Simulation summary

When the (110) surface of zinc-blende GaP (#216) (11.5 Å thick layer) is calculated with HSE06@PBE, the E_vac − E_CBM is 4.00 eV. Measurements on the (110) surface of GaP (F-43m) find an electron affinity of 3.74 eV ((110) face, photoemission ionisation energy less the band gap).
When a neutral Si vacancy in SiGeO4 (Pnc2) (24-atom cell) is calculated with r2SCAN, the net μ_spin per cell is 4 μ_B and the largest local magnetic moment (spin contribution) is 0.613 μ_B.
We ran PBE on the (110) surface of NiFeMn (#107) (5.2 Å thick layer) (remark: not the ground state) and found that its average nearest-neighbor distance is 2.462 Å, its slab thickness d between the centres of the outermost atoms is 4.110 Å and its shortest interatomic distance is 2.437 Å.
When the (010) surface of TiSi2-type TiGe2 (8.5 Å thick layer) is calculated with PBEsol, the density of states N(E) averaged over approximately E_F ± 0.2 eV is 0.531 states/eV per atom.
When a Mo_{Ta}^0 center (site 1 of 2) in MoWTa2P4 (#8) (24-atom supercell, referenced to the pure elements) is calculated with LAK (remark: doubtful: it includes the strain energy of another functional's geometry), the defect formation enthalpy ΔH_f is 0.58 eV.
We ran WC on CdS (#186) and found that its cell volume per atom is 25.1 Å^3/atom. Experimentally, CdS (F-43m) has a volume of 24.81 Å³/atom (diffraction).
When the (110) surface of LiH (Fm-3m) (14.1 Å film) is calculated with HSE06, the ionization energy is 5.02 eV.
When B1 InN is calculated with PW91, the bulk modulus K is 162 GPa. Experiment gives it a bulk modulus of 170 GPa.
We ran PBE on the (110) surface of orthorhombic tridymite (SiO2) (#20) (13.2 Å thick layer) and found that its E_surf is 1.74 J m-2. In the lab, SiO2 (amorphous) shows a mean surface energy of 0.26 J/m² (siloxane (Si-O-Si) surface).
When a freestanding sheet of Sn3MgO4 (#8) (1L) is calculated with r2SCAN+D3(BJ)-ATM (remark: doubtful), the E_vac − E_CBM is 2.96 eV.
We ran PBEsol on the (010) surface of Au2O3 (#43) (9.6 Å thick layer) and found that its E_surf is 1.28 J m-2.
We ran WC on C54 TiSi2 (#70) and found that its density of states N(E) averaged over approximately E_F ± 0.2 eV is 0.362 states/eV per atom.
When a P_{O} center (3-fold site) in PbAg4SrO4 (#5) (on 1 of 12 sublattice sites) is calculated with PBE, the energy of substitution is 2.53 eV.
When Nb3As3IBr2 (#8) is calculated with LDA, the density of states N(E) averaged over approximately E_F ± 0.4 eV is 0.568 states/eV per atom.
When the (0001) surface of hcp Ag (#194) (9.6 Å thick layer) is calculated with WC (remark: doubtful: it includes the strain energy of another functional's geometry), the E_surf is 0.97 J m-2. Measurements on Ag (Fm-3m) find a mean surface energy of 1.12 J/m² (polycrystal).
We ran PBE+D3(BJ) on BiSbTe3 (#10) and found that its cell volume per atom is 32.7 Å^3/atom.